{"compound": "dhcp Al", "method": "DFT-PBEsol", "density of states within about 0.4 eV of the Fermi energy [states/eV per atom]": 0.425}
{"compound": "InGa3S4", "space_group": "P3m1", "system": "Cd substituting for In, 1 in 4", "method": "optB88-vdW", "remark": "doubtful: it includes the strain energy of another functional's geometry", "substitution energy E_sub [eV]": 0.97}
{"compound": "trigonal ordered MoS1.5Te0.5", "space_group": "P3m1", "system": "Vac_S⁰ center (site 3 of 3), cell size N_atoms = 24", "method": "r2SCAN+D3(BJ)", "average outward movement of the atoms coordinating the defect site [Å]": -0.030, "greatest distance moved by any host atom [Å]": 0.039}
{"compound": "LiCaIrH6", "space_group": "F-43m", "system": "Zn substituting for Li, 1 in 4", "method": "DFT-PBE", "a-axis lattice constant [Å]": 7.063, "mean distance between the dopant and its 12 nearest neighbours [Å]": 2.485, "per-atom volume change ΔV/V_0 [%]": 1.438}
{"compound": "wurtzite Si0.5Ge0.5", "space_group": "P63mc", "system": "(10-10) surface, H-capped slab of thickness 6.8 Å", "method": "optB88-vdW", "valence band maximum below the vacuum level [eV]": 4.84}
{"compound": "rutile SnO2", "space_group": "P42/mnm", "system": "O_i⁰ center, cell size N_atoms = 24", "experimental value": "undoped SnO2 (rutile, P42/mnm): band gap = 3.8 eV (powder, UV-vis-NIR diffuse reflectance)", "method": "DFT-r2SCAN", "computed largest energy gap near the Fermi level [eV]": 1.794, "computed E_LUMO − E_HOMO [eV]": 1.794}
{"compound": "trigonal Mg2ZnO3", "space_group": "P-3m1", "system": "(10-10) surface, 5.2 Å thin film", "method": "DFT-PBE", "E_vac − E_CBM [eV]": 4.36}
{"compound": "hexagonal IrPtAu2", "space_group": "P-6m2", "system": "(11-20) surface, 4.1 Å thin film", "method": "DFT-r2SCAN", "remark": "doubtful", "density of states within about 0.2 eV of the Fermi energy [states/eV per atom]": 1.084}
{"compound": "cubic PdAs2", "space_group": "Pa-3", "method": "DFT-r2SCAN", "density of states within about 0.4 eV of the Fermi energy [states/eV per atom]": 0.214}
{"compound": "trigonal MoTiSe2Te2", "space_group": "P3m1", "system": "Te_Ti⁰ center, cell size N_atoms = 24", "method": "r2SCAN+rVV10", "density of states within about 0.4 eV of the Fermi energy [states/eV per atom]": 0.287}
{"compound": "triclinic ordered In0.5Ga0.5Se0.75Te0.25", "space_group": "P1", "system": "Br_Se center (site 1 of 3), +1% biaxial strain in the (100) plane (indexed on the ordered cell), 1 in 12", "method": "PET-OMAD-S+D3(BJ) (machine-learned potential)", "substitution energy E_sub [eV]": 0.00}
{"compound": "cubic TlBi", "space_group": "F-43m", "system": "(110) surface, 19.4 Å thin film", "method": "DFT-r2SCAN", "remark": "doubtful: the cells may differ in a second way, such as a distortion that only some of them made, so their differences needn't come from the stated change", "density of states within about 0.2 eV of the Fermi energy [states/eV per atom]": 0.160}